Simulation summary

AlAs12Ga4In7 (space group P1, no. 1) was studied in DFT (PBE), where its atomic volume equals 27.1 Å^3/atom.
A neutral vanadium vacancy (Vac_V) in vanadium disilicide (space group P3112, no. 151) (27-atom supercell, Si-rich conditions) was studied in DFT (r2SCAN), where its E_form equals 2.05 eV.
Within DFT (PBE), HfO8TiW2 (space group Cmmm, no. 65) (remark: doubtful: it includes the strain energy of another functional's geometry) is found to have an E_form of -2.57 eV/atom.
the CdPbTe2 (100) surface (space group Pmn21, no. 31) (film 9.1 angstroms in thickness) was studied in DFT (PBE), where its computed E_gap equals 0.84 eV.
Within DFT (PBEsol), O substituting for F (OF) in lead fluoride (space group R-3m, no. 166) (1-in-16 doping, with -3% equibiaxial strain parallel to (111)) (remark: doubtful) is found to have a substitution energy of 3.40 eV.
Within DFT (PBEsol), neutral interstitial H (H_i) in CHfNZr (space group R3m, no. 160) (28-atom host supercell) is found to have a greatest distance moved by any host atom of 0.095 angstrom.
Within PET-OMat-S (machine-learned potential), HfMoN6Ti3Zr (space group Cm, no. 8) is found to have a polycrystalline shear modulus in the Voigt-Reuss-Hill approximation of 132.2 GPa, an E_Hill of 338.1 GPa, a highest Γ-point phonon frequency of the simulation cell of 638.9 cm⁻¹, a ΔH_mix relative to Hf2Ti3MoN6 (Cm) and Zr2Ti3MoN6 (Cm) of -0.639 meV atom⁻¹, a Poisson's ratio ν_H in the Hill approximation of 0.279 and a longitudinal sound velocity v_l (polycrystalline) of 7.441 km s⁻¹.
Al2Ga2InN6Sc (space group Cm, no. 8) was studied in DFT (PBE), where its crystal density equals 4.859 g/cm³, its avg. NN distance r_NN equals 1.956 angstrom, its unit-cell edge length a equals 12.11 angstrom, its b equals 3.283 angstrom, its c-axis length equals 7.748 angstrom and its conventional-cell β equals 104.1 degrees.
Within LAK, CdMgO3Zn (space group Imm2, no. 44) is found to have a computed largest energy gap near the Fermi level of 1.375 eV and a computed energy of the lowest unoccupied state relative to the highest occupied state of 1.375 eV.
the AuIn2 (111) surface (space group Fm-3m, no. 225) (film 15.1 angstroms in thickness) was studied in PET-OMat-S (machine-learned potential), where its γ_surf equals 0.45 J m⁻².
Within PET-OMat-S (machine-learned potential), Co3GeNiSi3 (space group Pm, no. 6) (remark: doubtful: the cell and its end members may not have kept one structure) is found to have a ΔH_mix relative to Ni4GeSi3 (Pm) and Co4GeSi3 (Pm) of -7.523 meV atom⁻¹.
Within DFT (PBE), Ti2HfCN2 (space group I4/mmm) (remark: doubtful: it includes the strain energy of another functional's geometry) is found to have an E_form of -1.52 eV/atom.
the Al2GaP3 (11-20) surface (space group P3m1, no. 156) (film 7.7 angstroms in thickness) was studied in DFT-LDA, where its avg. NN distance r_NN equals 2.315 angstrom, its distance between the top and bottom atomic planes of the slab equals 6.171 angstrom and its shortest interatomic distance d_min equals 2.299 angstrom.
A neutral Si vacancy (VSi) (site 1 of 2) in GeMg4N8Si2Sn (space group P1, no. 1) (32-atom host supercell) was studied in optB88-vdW, where its net magnetic moment of the simulation cell (spin only) equals 2.003 Bohr magnetons and its largest local magnetic moment (spin contribution) equals 0.495 Bohr magnetons.
Within DFT (r2SCAN), ZrSnGeSiO8 (space group Imm2) (remark: doubtful: the cell and its end members may not have kept one structure) is found to have a ΔH_mix relative to Sn2GeSiO8 (Imm2) and Zr2GeSiO8 (Imm2) of 10.51 meV atom⁻¹.
iron(III) niobate (space group Cmmm, no. 65) was studied in DFT (PBEsol) (remark: not the ground state), where its atomic volume equals 11.0 Å^3/atom. As measured, FeNbO4 (P2/c) has a volume of 10.82 Å³/atom (diffraction).
Within DFT (PBEsol), the (100) surface of CsPbBr3 (space group I4/mcm) (4.1 Å film) is found to have an electron affinity of 3.96 eV.
Within DFT-LDA, a neutral Mo vacancy (VMo) in Mo2Si6W (space group C222, no. 21) (36-atom host supercell) is found to have a computed energy of the lowest unoccupied state relative to the highest occupied state of 0.000 eV.
As substituting for P in a sheet of PbPTe3 (1 in 6) was studied in HSE06@PBE, where its electron affinity equals 3.96 eV.
MnAs (space group Pnma) was studied in DFT (PBEsol), where its density of states within about 0.2 eV of the Fermi energy equals 0.533 states/eV per atom, its spin polarisation of the electronic states near the Fermi level equals -44.22 % and its largest local magnetic moment (spin contribution) equals 1.668 Bohr magnetons. In the lab, MnAs (NiAs type, P63/mmc) shows an ordered moment of 3.5 μB (powder, for Mn, 130 K, magnetic form factor extrapolated to zero scattering vector, neutron diffraction).
Within SevenNet-0+D3(BJ) (machine-learned potential), Zn substituting for In (ZnIn) (site 1 of 4) in In4SSe2Te (space group P3m1, no. 156) (1 of 16 replaced) is found to have a substitution energy of 0.33 eV.
Within DFT (PBE), the MoW (010) surface (space group Cmmm, no. 65) (film 9.0 angstroms in thickness) is found to have an avg. NN distance r_NN of 2.683 angstrom, a distance between the top and bottom atomic planes of the slab of 6.630 angstrom and a shortest interatomic distance d_min of 2.667 angstrom.
Within SevenNet-0 (machine-learned potential), the (110) surface of TiVSi4 (space group F222) (8.1 Å film) is found to have a γ_surf of 1.94 J m⁻².
Within SCAN, Ta5NbN6 (space group P-62m) (remark: doubtful: it includes the strain energy of another functional's geometry) is found to have a ΔH_mix relative to TaN (P-62m) and NbN (P-62m) of -5.766 meV atom⁻¹.